[HSE06] tetragonal F2 I2 Rb2 Zn1 (#139): theoretical lowest direct band-gap energy E_dir = 3.897 eV
[r²SCAN] tetragonal Co2 Sn1 Ti1 (#123), biaxially strained by +1% in the (001) plane: volume per atom = 14 Å^3/atom [measured: unstrained Co2 Sn1 Ti1 (Fm-3m): volume = 14.02 Å³/atom (diffraction)]